{"formula": "NiAs-type MnAs", "xc": "r2SCAN meta-GGA", "incompressibility [GPa]": 69, "measured": "bulk modulus = 28.8 GPa (single crystal, Reuss value from compliances measured by Dörfler and Bärner)"}
{"formula": "LiAlSe2", "sg": "I-42d", "xc": "r2SCAN meta-GGA", "incompressibility [GPa]": 41}
{"formula": "In2O(PO4)", "sg": "C2/m", "xc": "r2SCAN meta-GGA", "incompressibility [GPa]": 107}
{"formula": "Rh2FeGe", "sg": "I4/mmm", "xc": "r2SCAN meta-GGA", "incompressibility [GPa]": 222}
{"formula": "ZnInAsS", "sg": "R3m", "xc": "r²SCAN+rVV10", "incompressibility [GPa]": 64}
{"formula": "MgSc2O4", "sg": "Fd-3m", "xc": "r2SCAN meta-GGA", "incompressibility [GPa]": 156}
{"formula": "FeCoB", "sg": "Ima2", "xc": "r2SCAN meta-GGA", "incompressibility [GPa]": 259}
{"formula": "Fe2Al3", "sg": "I4/mmm", "xc": "r2SCAN meta-GGA", "incompressibility [GPa]": 123}